Sc$_{2}$N (No. 166) was studied in DFT (LDA) (remark: doubtful: it includes the strain energy of another functional's geometry), where its enthalpy of formation equals -1.53 eV atom⁻¹.
KIrS$_{2}$ (No. 160) was studied in PBEsol+SOC (remark: without LO-TO splitting), where its highest-frequency Γ mode without LO–TO splitting equals 341 1/cm.
InAlP2 (P-4m2) (at 0.5 GPa) was studied in DFT-PBEsol, where its atomic volume equals 22.6 Å3/atom.
Within DFT-r2SCAN, Ta$_{2}$CrIr (No. 123) ((001) biaxial strain, ε$_{∥}$ = -3.6%, ε$_{⊥}$ = 0) (remark: without LO-TO splitting) is found to have a highest-frequency Γ mode without LO–TO splitting of 310 1/cm.
Within PET-OMat-S (machine-learned potential), Ni$_{5}$Sn (No. 12) is found to have a softest optical mode frequency at q = 0 (negative if unstable) of 110.7 1/cm.
Si$_{4}$GeC$_{3}$ (No. 215) was studied in AM05, where its atomic volume equals 12.6 Å3/atom.
Within DFT-HSE06, ZrNi$_{6}$Al (No. 123) (4 GPa) is found to have an atomic volume of 11.6 Å3/atom.
NiAs-type titanium monoselenide (No. 194) (-1% equibiaxial strain in (11-20)) was studied in DFT-PBEsol (remark: without LO-TO splitting), where its highest-frequency Γ mode without LO–TO splitting equals 282 1/cm.
Within DFT-PBEsol, CaAlNO (No. 26) is found to have a calculated electronic band gap of 1.85 eV.
K2NaLiZn2Se4 (C222) was studied in DFT-HSE06, where its calculated electronic band gap equals 2.51 eV.
Within DFT-HSE06, V$_{3}$Mo (No. 123) is found to have a calculated electronic band gap of 0.00 eV.
Within DFT-PBEsol, CaYIr$_{2}$Ga (No. 44) ([001], [100] shear strain component = +3%) is found to have a N(E) within ~0.2 eV of E$_{F}$ of 0.539 states/eV per atom, a strain energy of 2.627 meV atom⁻¹ and a shearing stress of 1.415 GPa.
Within DFT-PBEsol, GeSi$_{2}$C$_{3}$ (No. 8) (+1% equibiaxial strain in (001)) is found to have a strain energy of 2.935 meV atom⁻¹ and an average of the two in-plane principal stresses (tension taken as positive) of 4.336 GPa.
Within PET-OMat-S (machine-learned potential), Zn2GaAl2 (P2/m) is found to have an atomic volume of 17.2 Å3/atom.
Within DFT-r2SCAN, Sc$_{2}$YGaN$_{4}$ (No. 160) (at the lattice parameters of Sc$_{2}$InGaN$_{4}$) is found to have a calculated electronic band gap of 0.84 eV.
When Ca2CuO3 (Immm) is measured, the volume is 12.56 Å³/atom (diffraction). Ca2CuO3 (Immm) was studied in MACE-MPA-0 (machine-learned potential), where its atomic volume equals 12.9 Å3/atom.